DFT results

1. L10 VPt, (001) in-plane biaxial strain of -2%: LAK mean atomic volume 14.0 Å³/atom; vs measured: unstrained VPt (P4/mmm): volume = 14.08 Å³/atom (diffraction)
2. GeSi3 [P3m1], at 2 GPa: HSE calculated energy band gap 0.92 eV
3. rhombohedral BaZn [R-3m, rhombohedral]: LDA calculated energy band gap 0.00 eV
4. TiTaNb2 [F-43m], on the lattice of TiTaW2: rVV10 calculated energy band gap 0.00 eV
5. orthorhombic In₄AlSbP₄ [Imm2, orthorhombic]: HSE03 harmonic average of the effective mass of holes over crystal directions 0.194 m_0, excess enthalpy over a mechanical mixture of Imm2 In₄AlSb₅ and Imm2 In₄AlP₅ 27.84 meV atom⁻¹
6. hexagonal Hf₂SnN [P6₃/mmc, hexagonal], at the lattice parameters of Ti₂SnN: r²SCAN phonon-limited basal-plane resistivity at room temperature 9.008 μΩ-cm, phonon-limited resistivity along the c axis at room temperature 25.58 μΩ-cm, λe-ph 0.403, average distance an electron travels between collisions at room temperature 9.627 nm
7. tetragonal Al₂Cu [I4₁/amd, tetragonal]: r²SCAN DOS within ~0.2 eV of EF 0.311 states/eV per atom, relative energy E_rel (reference: I4/mcm structure) 67.76 meV atom⁻¹
8. tetragonal Ti₂PdCoZn₂In₂ [P-4m2, tetragonal]: r2SCAN+rVV10 E_form -0.26 eV/atom
9. MnNi3Ga2 [P-3m1], -1.5% biaxial strain in the (0001) plane: GGA-PBEsol minimum optical phonon frequency ω_min at the Γ point (imaginary modes negative) 102.9 1/cm
10. monoclinic PtTlF₆ [C2/m, monoclinic]: rVV10 (remark: doubtful: it relaxed to a cell whose proportions differ from the given one's by over 8%) mean atomic volume 14.1 Å³/atom
11. scheelite-type calcium molybdate [I4₁/a, tetragonal], (001) in-plane biaxial strain of +2%: r²SCAN cell parameter a 5.331 Å, c-axis length 11.22 Å, mass density 4.168 g/cm³, average distance from each atom to its closest neighbor 1.888 Å, minimum distance from Ca to its nearest neighbors 2.433 Å, distance from calcium to the furthest atom in its first coordination sphere 2.533 Å; vs measured: unstrained CaMoO4 (I41/a): a = 5.23, c = 11.44 Å; unstrained CaMoO4 (powellite, I41/a): density = 4.34 g/cm³
12. orthorhombic tin dioxide (SnO₂) [Pbca, orthorhombic]: GGA-PBEsol (remark: doubtful) static dielectric constant ε0 11.3; vs measured: SnO2 (P42/mnm): static permittivity = 9 (ceramic)